DFT results

K4Li2AsP (space group Amm2) | optB88-vdW | computed smallest valence-to-conduction band gap at the same k-point: 1.041 eV
Al₆S₇ (space group P2₁/m, no. 11) | PBEsol (remark: doubtful: the gap is so narrow that the bands may be crossed or inverted) | computed smallest valence-to-conduction band gap at the same k-point: 0.172 eV
CsKSn₂Cl₆ (space group P4/mmm, no. 123) | HSE06@PBE | computed smallest valence-to-conduction band gap at the same k-point: 1.067 eV
Ge₂Sc₂Te₅ (space group P3̄m1, no. 164) | B3LYP | computed smallest valence-to-conduction band gap at the same k-point: 1.540 eV
Ge₃Hf₃N₈ (space group P6̄, no. 174), (0001)-plane biaxial strain: +1% | PBEsol | computed smallest valence-to-conduction band gap at the same k-point: 1.527 eV
Sn5MgO6 (space group P4mm), +2.25% biaxial strain in the (001) plane | HSE06@PBE | computed smallest valence-to-conduction band gap at the same k-point: 2.098 eV
AgInPCl (space group P3m1) | HSE06@PBE | computed smallest valence-to-conduction band gap at the same k-point: 1.553 eV
MgAl₂O₄ (space group Fd3̄m, no. 227), keeping the MgGa₂O₄ lattice | B3LYP | computed smallest valence-to-conduction band gap at the same k-point: 6.659 eV
Y₃AlN₄ (space group P4̄3m, no. 215) | GW (G₀W₀@PBE) | computed smallest valence-to-conduction band gap at the same k-point: 1.525 eV
Pb₃CdSe₄ (space group C2/m, no. 12), (100)-plane biaxial strain: +3% | PBE0@PBE | computed smallest valence-to-conduction band gap at the same k-point: 2.039 eV
InGa₃O₆ (space group Cm, no. 8), uniaxial strain ε = -3% along [100] | vdW-DF2 | computed smallest valence-to-conduction band gap at the same k-point: 1.121 eV; vs observed: In0.5Ga1.5O3 (alloy, monoclinic beta-Ga2O3 type (dominant), C2/m): band gap = 4.55 eV (film)
PbFe₂HfO₆ (space group R3, no. 146) | HSE03 | computed smallest valence-to-conduction band gap at the same k-point: 2.545 eV | maximum spin magnetic moment on a single atom: 4.139 μB
K₂CaC₂O₆ (space group R3̄m, no. 166), (0001) plane strained biaxially by -1.5%, remaining dimensions unchanged | SCAN | computed smallest valence-to-conduction band gap at the same k-point: 5.044 eV
monoclinic AlNbO₄, uniaxial strain ε = -1.2% along [100] | PBEsol | computed smallest valence-to-conduction band gap at the same k-point: 3.795 eV
beta-Zn₂V₂O₇ (space group C2/m, no. 12), P = 3 GPa | PBE | computed smallest valence-to-conduction band gap at the same k-point: 2.207 eV
GeSi3 (space group P-4m2) | PBE0 | computed smallest valence-to-conduction band gap at the same k-point: 1.936 eV
AlAs (space group F4̄3m, no. 216), keeping the AlP lattice | GW (G₀W₀@PBE) | computed smallest valence-to-conduction band gap at the same k-point: 3.700 eV; vs observed: unstrained AlAs (F-43m): smallest direct gap = 2.9 eV (300 K)
La2YAl3O9 (space group Cmmm) | PBE | computed smallest valence-to-conduction band gap at the same k-point: 3.504 eV
SnSi₄C₅ (space group I4̄m2, no. 119), (001) plane strained biaxially by +1.5%, remaining dimensions unchanged | PBE | computed smallest valence-to-conduction band gap at the same k-point: 1.222 eV
zinc blende GaP | GW (G₀W₀@PBE) | computed smallest valence-to-conduction band gap at the same k-point: 2.764 eV; vs observed: smallest direct gap = 2.78 eV (E0 end point of the alloy series)
zinc blende SiSn | PBEsol | computed smallest valence-to-conduction band gap at the same k-point: 0.626 eV
YCu₃Te₃ (space group R3̄, no. 148) | PBE | computed smallest valence-to-conduction band gap at the same k-point: 1.006 eV; vs observed: YCu3Te3 (trigonal, P-3): band gap = 0.72 eV (thermal gap from conductivity)
B20 RuSi | HSE06@PBE | computed smallest valence-to-conduction band gap at the same k-point: 0.474 eV; vs observed: band gap = 0.31 eV (activated resistivity)
Li6SbBi (space group R-3m), +1% biaxial strain in the (0001) plane | PBEsol | computed smallest valence-to-conduction band gap at the same k-point: 1.186 eV